Simulation summary

At the r²SCAN+rVV10 level, tetragonal NbCoO₄ (space group I4₁md, #109) shows a magnetic moment per atom of 0.00 Bohr magnetons per atom.
According to DFT-PBEsol, tetragonal In₃MgSr (space group I-4m2, #119) has a ρ(300 K) for 8 nm × 8 nm wire of 37.1 μΩ·cm.
At the r²SCAN+U level, FeIn3Ti2O10 (space group P21) shows a bulk modulus B of 195 GPa.
According to DFT-r2SCAN, Sr3Zn4 (space group Immm) has a mean atomic volume of 28.8 A^3/atom.
At the r²SCAN+rVV10 level, L12 Pt₃Co shows a magnetic moment per atom of 0.77 Bohr magnetons per atom. Experiment gives Pt3Co (Pm-3m) a saturation moment per atom of 0.7 μB.
At the DFT-r2SCAN level, orthorhombic Zr₃S (space group Cmcm, #63) shows a plasma frequency anisotropy ωp,mid/ωp,max along the principal axes of 0.98, an α_sol (flat surface) of 42 %, a light transmittance τv of a layer of thickness 10 nm under daylight illumination of 21 %, a LSPR quality factor −ε′/ε″ (λ = 633 nm) of 0.00, a reflectivity at 633 nm of 56 % and a polarization contrast in reflectance at 633 nm of 11 points.
At the DFT-r2SCAN level, hexagonal Nb₃TiB₈ (space group P6/mmm, #191) shows a bulk modulus B of 287 GPa.
At the Boltzmann equation in r²SCAN+rVV10, with Hg's mass set to 24.3 level, orthorhombic HgMg₂Te₃ (space group Imm2, #44) (temperature: 300, mass of: Hg, mass: 24.3) shows an average lattice thermal conductivity at room temperature (BTE, r2SCAN) with the atomic mass of one element changed of 3.93 W/m·K, a phonon thermal conductivity κph in the highest-κ direction at room temperature, from the Boltzmann equation with r2SCAN and a modified mass for one element of 4.39 W/m·K, a κ_lat along the lowest-conductivity axis (T = 300 K, BTE, r²SCAN, mass of one atomic species changed) of 3.54 W/m·K, a lattice thermal conductivity anisotropy κ_max/κ_min at room temperature with one element's mass changed (BTE, r2SCAN) of 1.24, an orientationally averaged lattice thermal conductivity κl at room temperature with monoisotopic elements and mass substitution on one species (Peierls–Boltzmann equation, r2SCAN) of 3.99 W/m·K and an average phonon linewidth-to-frequency ratio at room temperature from the r2SCAN Boltzmann transport equation with the mass of one element modified of 3.04 %.
At the DFT-r2SCAN level, a (010)-oriented orthorhombic Ti₄SrO₉ surface (space group Pmmn, #59) shows a surface energy σ of 0.81 J/m^2.
According to r²SCAN+U, tetragonal Mn₃O₄ (space group I4₁/amd, #141) (gap: HSE06, wavelength: 193, thickness: 500) has a calculated Kane energy at the minimum direct band gap of 0.16 eV.
According to r²SCAN's bands fitted to HSE06's (with spin-orbit coupling), Sr5Bi2Te2S6 (space group P-3m1) (temperature: 600, bands: hse06, doping: 19) has a band gap Eg used in the calculation (HSE06 including spin–orbit interaction, overlap counted as negative) of 0.80 eV.
At the DFT-r2SCAN level, a (012)-oriented monoclinic Sn₂SeS surface (space group P2₁/m, #11) shows a surface energy σ of 0.17 J/m^2.
According to DFT-r2SCAN, a (101)-oriented orthorhombic Pt₂OsTh₃ surface (space group Pnma, #62) has a vacuum work function of 3.44 eV.
According to DFT-r2SCAN, orthorhombic Au₃Y (space group Pmmn, #59) has a Fermi velocity (RMS average) of 7.13 10⁵ m/s, a ħω_p,a of 4.75 eV, a ħω_p,b of 4.99 eV and a plasma frequency along the c axis of 4.37 eV.
According to DFT-r2SCAN, chalcopyrite BeGeN₂ has a G-modulus of 155 GPa and a Young's modulus of 373 GPa.
According to rev-vdW-DF2, Mg2Al2Te2Se3 (space group P-3m1) has a mean atomic volume of 26.3 A^3/atom.
At the DD-RSH-CAM with spin-orbit coupling level, monoclinic Be₂ZnTe₃ (space group Cc, #9) shows a calculated band gap of 2.66 eV.
At the DFT-r2SCAN level, Mn5Al (space group C2/m) (wavelength: 633, thickness: 10) shows a volume-normalized absorption cross-section of a small spherical particle in water, averaged over λ = 400–700 nm of 17.7 μm² per μm³, a volume-normalized absorption cross-section of a small spherical particle in water, averaged over λ = 700–1350 nm of 6.6 μm² per μm³ and an avg. imaginary dielectric constant from band-to-band transitions (800–2500 nm) of 34.9.
At the r²SCAN+rVV10 with the gap of HSE06, with independent particles level, Ba4Zr3S10 (space group I4/mmm) shows a max. principal optical refractive index extrapolated to zero photon energy of 2.69 and an effective single-oscillator energy of 4.2 eV.
According to r²SCAN, for the best-conducting or the mean polarisation, tetragonal MnLaPN (space group P4/nmm, #129) (remark: above a zero of ε1 at 1.06 eV that is too damped to count) has an energy ħω_pl of the lowest plasma resonance (highest-conductivity or mean polarisation) of 14.05 eV.
At the HSE06, on the structure from r²SCAN+U, of the electrons alone, at long wavelengths level, monoclinic Sn₃Ni₃Li₄Sb₂O₁₆ (space group Cm, #8) shows a real part of the refractive index of 1.926 and a n_max − n_min of 0.024.
At the r²SCANh level, monoclinic Mo₃Ba₂O₁₀ (space group C2/m, #12) shows a magnetic moment per atom of 0.00 Bohr magnetons per atom.
At the DFT-r2SCAN level, cubic Zn₂Mo₃N (space group P4₁32, #213) shows a κ-weighted median phonon MFP (r2SCAN, BTE, 300 K) of 19.7 nm and a 4-phonon to total scattering rate ratio for heat-carrying modes (phonon BTE, r2SCAN, 300 K) of 12.5 %.
According to DFT-r2SCAN, orthorhombic Zn₅Ni₃ (space group Cmmm, #65) has a mean atomic volume of 12.1 A^3/atom.
At the DFT-r2SCAN level, Na6MgCl8 (space group Fm-3m) shows a magnetic moment per atom of 0.00 Bohr magnetons per atom.
According to r²SCAN+rVV10, a (111)-oriented monoclinic As₂S₅ surface (space group P2₁/c, #14) has a surface energy σ of 0.15 J/m^2.
At the r²SCAN+rVV10 level, Ba8Bi4O3 (space group C2) shows a bulk modulus B of 29 GPa.
According to r²SCAN+rVV10, monoclinic BiSr₂RbO₅ (space group P2₁/c, #14) has a G-modulus of 24 GPa and a Young's modulus of 63 GPa.
According to DFT-r2SCAN, Y2IrGa3 (space group Cm) has a ρ of 8.13 g/cm3, an energy above the convex hull of competing phases of 36 meV per atom, an atomization energy per atom of 4.81 eV per atom and an electronic density of states at the Fermi level N(EF) of 0.56 per eV per atom.
According to DFT-r2SCAN, cubic Ta₄Sr₃O₁₂ (space group Im-3, #204) has a magnetic moment per atom of 0.00 Bohr magnetons per atom.
At the DFT-r2SCAN level, ThPd (space group Pnma) shows a bulk modulus B of 106 GPa.
According to DFT-r2SCAN, BaCdOTe (space group P63mc) has a mean atomic volume of 28.4 A^3/atom.